At the PBEsol level, AgCd₂AlTe₄ (space group I4̄2m) (4.5 GPa) (remark: without LO-TO splitting) shows a top zone-centre optical mode of 332 1/cm.
According to LDA, Cs₃YNb₂O₈ (space group P3̄m1) has a calculated band gap of 4.32 eV.
At the HSE06 level, SrCaNCl (space group R-3m) shows a calculated Eg^dir of 3.225 eV.
According to r2SCAN, NaZnSeH (space group R3̄m) (-0.75% (112̄0) biaxial strain) has an average volume per atom of 18.1 Å3/atom.
According to LDA, TaHf₄VC₃ (space group P3m1) (remark: doubtful: it includes the strain energy of another functional's geometry) has an E_f of -0.60 eV/atom.
At the PET-MAD-S 1.6 (machine-learned potential) level, Rb₂AgRhH₆ (space group P3̄m1) (ε_biax = -4.5% in the (0001) plane, all other strains zero) shows an energy difference ΔE with respect to the unstrained lattice of 11.50 meV per atom and an avg. in-plane stress (+ = tension) of -2.753 GPa.
According to SevenNet-0 (machine-learned potential), Y4SeO3F4 (space group I4mm) has an average volume per atom of 14.0 Å3/atom.
At the PET-OMat-S (machine-learned potential) level, Ba₂TiS₂Se₂ (space group I4/mmm) shows an E_f of -1.75 eV/atom.
At the LDA level, Zr2AgAl (space group P4/mmm) shows an average volume per atom of 18.3 Å3/atom.
According to r2SCAN, TiRu₂Al₃ (space group Pm) has a ρ_calc of 6.243 g/cc, an average nearest-neighbor distance of 2.529 Å, an a-axis lattice constant of 4.327 Å, a b lattice parameter of 3.103 Å, a lattice parameter c of 6.799 Å and an angle β between the conventional lattice vectors a and c of 105.4 degrees.
At the LDA level, La2MgO2 (space group I4/mmm) shows a calculated band gap of 0.00 eV.
According to TM, B2 MnPd (space group Pm3̄m) (-1.2% (001) biaxial strain) (remark: not the ground state) has an average volume per atom of 14.7 Å3/atom. Experiment gives unstrained MnPd (Pm-3m) a volume of 15.63 Å³/atom (diffraction).
According to r2SCAN, KNa₂RbAg₂Bi₂ (space group Pm) (remark: doubtful) has a static dielectric constant ε0 of 16.5.
According to PET-OMAD-S+D3(BJ) (machine-learned potential), Li2HgSiSe4 (space group I-42m) has an elastic stiffness coefficient c44 of 12.28 GPa, a VRH Poisson's ratio of 0.357, a longitudinal wave speed cL in a polycrystal of 3.422 km/s, a polycrystalline shear wave velocity of 1.613 km/s and a θD from the mean sound velocity of 191.7 K.
According to HSE06, potassium hexafluorotantalate(V) (space group Fm3̄m) has a calculated Eg^dir of 8.693 eV.
According to HSE06, Sc3SbSe2 (space group Immm) (at 0.5 GPa) has an average volume per atom of 21.7 Å3/atom.